Calculated properties

According to DFT (r2SCAN), tetragonal Ta-Ru compound Ta2Ru (P4/mmm) has a volume of 16.5 Å³ per atom.
At the DFT (PBEsol) level, rhombohedral Sr3VBiO8 (strontium vanadium bismuth oxide) (R3m) shows a volume of 15.3 Å³ per atom.
According to DFT (r2SCAN), tetragonal YCu3P (yttrium copper phosphide) (P4mm) has a formation energy of -0.57 eV per atom.
According to DFT (PBEsol), orthorhombic GaIn4AsSb4 (Imm2) (-1.2% (001) biaxial strain) has a volume of 31.7 Å³ per atom.
According to BEEF-vdW, rhombohedral CaCu4As2 (calcium copper arsenide) (R-3m) (shear strain of +2.25% between the [0001] and [1-100] directions) has a density of states within about 0.2 eV of the Fermi level of 0.175 states/eV per atom, an energy relative to the unstrained cell of 0.447 meV/atom and a shear stress of 0.404 GPa.
At the HSE12 level, rhombohedral KRhSe2 (potassium rhodium selenide) (R3m) shows a mean electron effective mass of 0.33 electron masses.
According to DFT (LDA), tetragonal Hf-Ga-Al compound HfGa2Al3 (P-4m2) has a volume of 17.2 Å³ per atom.
According to PET-OMAD-S (machine-learned potential), monoclinic Ta-Nb-W-Mo compound TaNbW8Mo2 (Cm) has a transverse speed of sound in a polycrystal of 2.491 km/s and an elastic Debye temperature of 330.5 K.
According to r2SCAN+D3(BJ), ZrS3 (P21/m) (-3.6% biaxial strain in the (001) plane, other dimensions held) has a mean distance to the nearest neighbour of 2.321 Å, a shortest distance from Zr to its first shell of neighbours of 2.575 Å and a longest distance from Zr to its first shell of neighbours of 2.645 Å.
According to DFT (r2SCAN), orthorhombic LaInO3 (lanthanum indium oxide) (Imma) has a volume of 14.2 Å³ per atom. In the lab, LaInO3 (Pnma) shows a volume of 13.97 Å³/atom (295 K, diffraction).
At the hybrid DFT (HSE06) level, monoclinic Ag-Pd-Ni compound Ag3PdNi (P2/m) (remark: doubtful) shows a spin polarisation near the Fermi level of -7.50 % and an energy of mixing from Pd4Ni and Ag4Ni in the R-3m structure of -4.790 meV/atom.
According to DFT (PBEsol), cubic Pd-Au-In compound PdAuIn2 (Fm-3m) (with the lattice vectors of PdNiIn2) (remark: without LO-TO splitting) has a highest zone-center phonon frequency of 168 cm⁻¹.